Computed values

[DFT-PBEsol] (10-10) Cu2 La1 Mg1 surface (P6_3/mmc), 11.9 Å film: computed energy gap = 0.00 eV
[hybrid DFT (HSE06)] BaAuGa2 (Cmcm), (001) surface, 7.2 Å film: computed energy gap = 0.00 eV
[hybrid DFT (HSE06)] C4 Sc2 Zr3 (C2/m): computed energy gap = 0.00 eV
[HSE03] (101) Ca1 Cu4 Zn4 surface (I4/m), 11.4 Å film: computed energy gap = 0.00 eV
[hybrid DFT (HSE06)] magnesium cyanamide (MgCN2) (R-3m), (11-20) slab, 8.2 Å film: computed energy gap = 4.55 eV
[r2SCAN+D3(BJ)] Ga2 Se5 (C2/m): computed energy gap = 1.43 eV
[MVS] Ir1 Sn4, film with its surfaces parallel to the (100) planes, about 13 Å thick: computed energy gap = 0.00 eV
[hybrid DFT (HSE06)] Ag3 Au4 In2, film with its surfaces parallel to the (001) planes, about 8 Å thick (on the ordered crystal's own axes), with Cu for the outermost Ag: computed energy gap = 0.00 eV
[hybrid DFT (HSE06)] scandium monosulfide (ScS) (P6_3/mmc), (10-10) slab, 6.1 Å film: computed energy gap = 0.00 eV; vs observed: bulk ScS (Fm-3m): band gap 0 eV (metallic, no gap)
[HISS] PbCdZn2Se4 (I-4), (100) surface, 15.3 Å film: computed energy gap = 2.46 eV
[hybrid DFT (HSE06)] Ba1 Bi1 Ga1 (P3m1): computed energy gap = 0.43 eV
[DFT (r2SCAN)] Mg1 Se4 Si1 Tl2 (I-42m): computed energy gap = 1.00 eV